Calculated properties

Compound; Symmetry; System; observed; Functional; Remark; net magnetization [Bohr magnetons per atom]
sodium lithium manganese oxide (Na₄Li₃Mn₅O₁₂); C2/m; -; -; PBE+U; -; 0.8
Ba2LaMn2O7; I4/mmm; -; -; DFT-r2SCAN; -; 0.6
MnFe₃PdNi₃ intermetallic; P4mm; +1% uniaxial strain along [110]; -; DFT-PBE; doubtful; 1.8
Ca₂VOF₆; Cc; -; -; DFT-r2SCAN; -; 0.1
Ti₂Si₃C₃Sn₂; P3m1; -; -; DFT (LDA); -; 0.1
double perovskite Ba₂ZnOsO₆; -; at 3 GPa; -; DFT-r2SCAN; -; 0.2
RbLiMn3O6; C2; -; -; r²SCAN+rVV10; -; 0.5
FePd6Au; P4/mmm; -; -; PW91; -; 0.6
ordered MnSe₀.₅Te₀.₅; P4̄m2; on the lattice of Cd2SeTe; -; DFT-PBEsol; -; 2.5
PdCo intermetallic; R3̄m; -0.75% biaxial strain in the (0001) plane; unstrained PdCo (alloy, Fm-3m): saturation moment per atom = 1.165 μB (magnetic induction); DFT-r2SCAN; not the ground state; 0.0
cobalt zinc oxide (CoZnO₂); P1; on the lattice of MnZnO2; -; DFT-HSE06; -; 0.0
rhenium titanium molybdenum telluride (ReTiMo₂Te₈); Pmm2; -; -; rVV10; -; 0.0